Computed values

- Sr2Ag [Pnnm]: r²SCAN near-Fermi-level density of states (DOS, window half-width ≈ 0.2 eV) 0.685 states/eV per atom
- MgYCuAs2 [No. 8]: r²SCAN volume 20.6 Å^3/atom
- MgZn2O3 [P-3m1]: r2SCAN50 theoretical lowest direct band-gap energy E_dir 7.278 eV [experiment: MgZn2O3 (alloy, P63mc): band gap = 3.99 eV (film, optical transmission)]
- Ba2TeO [No. 123]: HSE06 (remark: doubtful: it includes the strain energy of another functional's geometry) enthalpy of mixing ΔH_mix from the Fm-3m end members BaO and BaTe 553.6 meV atom⁻¹
- Li2SnO3 [Cmmm]: PBEsol low-frequency dielectric constant 11.7
- HgCd5S4Te2 [No. 146]: r²SCAN frequency of the lowest Γ-point optical mode (negative values denote imaginary frequencies) 30.07 cm^-1
- V2MoO8 [No. 35]: PBEsol volume 12.9 Å^3/atom [experiment: volume = 13.18 Å³/atom (diffraction)]
- MgGa2HfO6 [No. 146]: r2SCAN+D3(BJ) volume 10.4 Å^3/atom